DFT results

wurtzite GaSb (P6_3mc, no. 186) / PBE+D3(BJ) / mean atomic volume 28.7 Å³/atom
Ge4Sn (I-4m2) / MS2 / E_form 0.04 eV per atom
Cu4Hf3Ge2 (P-62m, no. 189), +3.6% uniaxial strain along [11-20] / DFT (r2SCAN) / lattice parameter along the a axis 6.371 Å / unit-cell parameter c 3.908 Å / volumetric mass density 11.09 g/cc / average distance from each atom to its closest neighbor 2.520 Å / minimum first-shell coordination distance d_min of Hf 2.614 Å / longest Hf–neighbour distance in the first coordination sphere 3.434 Å
ordered Hg0.5Zn0.5S (P6_3mc, no. 186), +2.4% uniaxial strain along [11-20] / HSE06@PBE / theoretical direct gap E_g,dir 1.323 eV
LiNbS3 (R-3), -1.5% uniaxial strain along [1-100] / PET-OMat-S (machine-learned potential) / mean atomic volume 19.9 Å³/atom
rutile SnO2 (P4_2/mnm, no. 136) / DFT-PBEsol / hole effective mass m_h* harmonically averaged over directions 1.441 m_e
anatase TiO2 / DFT-PBE / mean atomic volume 11.7 Å³/atom [lab value: volume = 11.36 Å³/atom (diffraction)]
VLuO4 (P2_1, no. 4) / WC / theoretical direct gap E_g,dir 1.788 eV [lab value: VLuO4 (I41/amd): band gap = 3.87 eV (luminescence excitation spectra)]
ordered Ta0.5Nb0.5As0.5P0.5 (Imm2, no. 44), at 2.5 GPa / DFT-PBE / electronic density of states near the Fermi level (within about 0.2 eV) 0.168 states/eV per atom
Co3Ge2 (P-6m2, no. 187) / DFT-PBEsol / bulk modulus B 190 GPa
Rh2Cu (I4/mcm), +1% biaxial strain in the (100) plane / WC / electronic density of states near the Fermi level (within about 0.2 eV) 1.532 states/eV per atom / spin polarization ratio near the Fermi energy -6.75 % / largest single-site spin moment (m_max) 0.746 μB
TaTi2Co6 (C222) / EAM (force field) (remark: without LO-TO splitting) / maximum zone-center phonon frequency (no LO-TO splitting) 315 cm⁻¹